DFT results

| compound | space group | system | theory | remark | highest zone-center phonon frequency [cm-1] | observed |
|---|---|---|---|---|---|---|
| carbon dioxide (CO₂) | P6₂22 | - | MACE-MPA-0 (machine-learned potential) | without LO-TO splitting | 1078 | CO2 (alpha-CO2 (cubic), Pa-3): highest zone-centre phonon = 2344 cm⁻¹ (film, 65 K, infrared transmission spectroscopy) |
| GeTeSe₄ | Cmmm | - | MACE-MPA-0 (machine-learned potential) | without LO-TO splitting | 164 | - |
| NbMo | Pm-3m | - | revTPSS | without LO-TO splitting | 263 | - |
| ordered Sn₀.₅Ge₀.₅ | F-43m | pressurized to 6 GPa | GGA-PBE | without LO-TO splitting | 250 | - |
| VTaO4 | R-3m | on the lattice of LuTaO4 | PET-OMat-S+D3(BJ) (machine-learned potential) | without LO-TO splitting | 617 | - |
| NaZnP | P4/nmm | - | PET-OMAD-S (machine-learned potential) | without LO-TO splitting | 296 | - |
| strontium disilicide (SrSi₂) | P-3m1 | - | r²SCAN | without LO-TO splitting | 417 | - |
| sinoite (disilicon dinitride oxide) | - | uniaxial strain ∥ [100]: -2% | LDA | without LO-TO splitting | 1103 | - |
| tellurium-I | - | - | r²SCAN | without LO-TO splitting | 141 | highest zone-centre phonon = 141 cm⁻¹ (Raman at room temperature) |
| ordered Cd₀.₅Hg₀.₅S | R3m | uniaxial strain ∥ [11-20]: +0.5% | GGA-PBE | without LO-TO splitting | 273 | - |
| Sr₂TiNbSe₆ | P-3m1 | - | PET-OMAD-S (machine-learned potential) | without LO-TO splitting | 292 | - |
| ordered Mg₀.₅Zn₀.₅O | R-3m | - | PET-OMat-S (machine-learned potential) | without LO-TO splitting | 520 | - |
| BiIn3O6 | R3 | - | SevenNet-0+D3(BJ) (machine-learned potential) | without LO-TO splitting | 557 | - |
| Fe2Co3Pt | Cmmm | - | GGA-PBE | without LO-TO splitting | 280 | - |
| ordered Sc₀.₂₅In₀.₇₅N | Pm-3m | under biaxial strain of -4.5% in the (001) plane, other dimensions fixed | GGA-PBEsol | without LO-TO splitting | 612 | - |
| Sc3La | Fm-3m | - | r²SCAN | without LO-TO splitting | 187 | - |
| ordered ZnS₀.₅Se₀.₅ | P3m1 | under biaxial strain of +2% in the (0001) plane, other dimensions fixed | SevenNet-0 (machine-learned potential) | without LO-TO splitting | 251 | - |
| B1 sodium bromide | - | +2.4% isotropic strain within the (001) plane | PET-OMat-S+D3(BJ) (machine-learned potential) | without LO-TO splitting | 159 | NaBr (Fm-3m): highest zone-centre phonon = 135 cm⁻¹ (film, far-infrared transmission) |
| ordered Sn₀.₅Si₀.₅O₂ | P6₃mc | - | rigid-ion Morse (force field) | without LO-TO splitting | 1031 | - |
| In₂GaAs₃ | Imm2 | +2.25% shear deformation between [001] and [100] | PET-OMat-S (machine-learned potential) | without LO-TO splitting | 233 | - |
| ReSSe | P-6m2 | - | PBE+D3(BJ) | without LO-TO splitting | 343 | - |
| ordered Cs₀.₅Rb₀.₅PbI₃ | P4/mmm | - | PET-OMAD-S (machine-learned potential) | without LO-TO splitting | 118 | - |
| Bi₄Te₂Se | R-3m | +1.6% uniaxial deformation along [1-100], cell otherwise fixed | PBE+D3(BJ) | without LO-TO splitting | 138 | - |
| PtPd₂NiGe₄ | Pm | - | PET-OMat-S (machine-learned potential) | without LO-TO splitting | 244 | - |
| PbZnSeTe | R3m | - | PET-MAD-S 1.6 (machine-learned potential) | without LO-TO splitting | 178 | - |
| Ge₃C | P-4m2 | - | GFN1-xTB (tight binding) | without LO-TO splitting | 441 | - |
| CdPbSeTe | P3m1 | - | GGA-PBE | without LO-TO splitting | 155 | - |
| InBTeF₄ | F-43m | - | GGA-PBEsol | doubtful; without LO-TO splitting | 1020 | - |
| ScInN2 | P3m1 | - | LDA | without LO-TO splitting | 573 | - |
| ordered Ba₀.₅Ca₀.₅TaO₃ | I-42m | - | MACE-MPA-0 (machine-learned potential) | without LO-TO splitting | 664 | - |
| ordered In₁.₅Al₁.₅BN₄ | P3m1 | - | MACE-MPA-0 (machine-learned potential) | without LO-TO splitting | 1051 | - |
| Sc2O3 | R-3c | -3% uniaxial strain along [1-100] | PET-OMat-S (machine-learned potential) | without LO-TO splitting | 634 | unstrained Sc2O3 (Ia-3): highest zone-centre phonon = 669 cm⁻¹ (powder, Raman) |